First-principles data

1. ordered ZrS0.5Se1.5 [P-3m1, trigonal], lattice parameters set to Mo2SSe3 values: PBE+D3(BJ) theoretical band gap 0.00 eV
2. LiTi2Te4 [Fd-3m, cubic]: TPSS theoretical band gap 0.00 eV
3. Nb4CN3 [R-3m, rhombohedral], +4.5% [0001]/[1-100] shear strain: PBE theoretical band gap 0.00 eV
4. beta-trisilicon tetranitride: PBE0@PBE theoretical band gap 6.45 eV; vs experimental value: Si3N4 (amorphous): band gap 5.0 eV (approximate value)
5. LaTi2AlO6 [Pmn2_1, orthorhombic]: PBEsol theoretical band gap 0.00 eV
6. CdHgSSe [R3m], -1.5% biaxial strain in the (0001) plane: WC theoretical band gap 0.00 eV
7. InGaSSe [P3m1], +4.5% biaxial strain in the (0001) plane: r2SCAN+D3(BJ) theoretical band gap 0.44 eV
8. ordered AlP0.25As0.75 [Amm2, orthorhombic]: HSE06@PBE theoretical band gap 1.98 eV
9. ordered Cs0.5Li0.5S [P3m1, trigonal]: mBJ theoretical band gap 2.49 eV
10. SiWO5 [Pm, monoclinic], (001)-plane biaxial strain: +1.5%: GW (G0W0@PBE) theoretical band gap 4.21 eV
11. In5GaP3As3 [Cm]: WC (remark: doubtful: the gap is so narrow that the bands may be crossed or inverted) theoretical band gap 0.09 eV
12. ZrTa2C3 [C2/m]: LDA theoretical band gap 0.00 eV
13. Ti3Al3C5 [P6_3/mmc, hexagonal], external pressure of 5 GPa: PBEsol theoretical band gap 0.00 eV
14. Zn2NCl [P3m1]: PBEsol0 theoretical band gap 1.62 eV; vs experimental value: Zn2NCl (Pna21): band gap 3.21 eV
15. dimercury oxide (Hg2O) [Pn-3m, cubic], lattice parameters set to Ag2O values: PBEsol theoretical band gap 0.00 eV
16. h-boron nitride [P6_3/mmc, hexagonal], external pressure of 4 GPa: r2SCAN theoretical band gap 3.66 eV; vs experimental value: BN (hexagonal, P63/mmc) at ambient pressure: band gap 6.4 eV (approximate)
17. MnN2O6 [Pa-3]: PBE theoretical band gap 1.58 eV
18. NbMoS4, sheet, -1% in-plane biaxial strain: PBE theoretical band gap 0.00 eV
19. CaMgAsBr [Pmm2, orthorhombic]: HSE06 theoretical band gap 1.72 eV
20. Ga3PAs2 [Pmm2, orthorhombic]: PBEsol theoretical band gap 0.81 eV
21. MgCo6Ga6 [P6/mmm]: SCAN theoretical band gap 0.00 eV
22. GeSi2 [I-4m2], -0.5% biaxial strain in the (001) plane: GFN1-xTB (tight binding) theoretical band gap 0.33 eV
23. hafnium(IV) sulfide (HfS2), sheet: HSE06 theoretical band gap 2.14 eV
24. LiH [Fm-3m], -2% biaxial strain in the (001) plane: GW (G0W0@PBE) theoretical band gap 4.49 eV
25. WAl2 [Cmmm]: PBE theoretical band gap 0.00 eV
26. ZrPtS2Se2, sheet, +4.5% uniaxial strain along a shortest lattice vector: HSE06@PBE theoretical band gap 1.20 eV
27. CoRuAl2 [P4/mmm, tetragonal], ε_[001] = +3%, uniaxial: PBE theoretical band gap 0.00 eV
28. wurtzite aluminium nitride [P6_3mc, hexagonal], (10-10)-plane biaxial strain: -1%: B3LYP theoretical band gap 6.10 eV; vs experimental value: unstrained AlN (wurtzite, P63mc): band gap 6.2 eV (298 K)
29. diniobium pentoxide (Nb2O5) [I4/mmm, tetragonal], external pressure of 1.5 GPa: rVV10 theoretical band gap 1.09 eV; vs experimental value: Nb2O5 (phase not stated) at ambient pressure: band gap 3.49 eV
30. YInN2 [R-3m, rhombohedral], external pressure of 4.5 GPa: PBE theoretical band gap 1.90 eV
31. LaLuTaNbO8 [P2, monoclinic], biaxially strained by +2% in the (010) plane, cell otherwise fixed: PBE0@PBE theoretical band gap 6.22 eV
32. Y2AlN3 [Immm, orthorhombic]: LDA (VWN) theoretical band gap 0.54 eV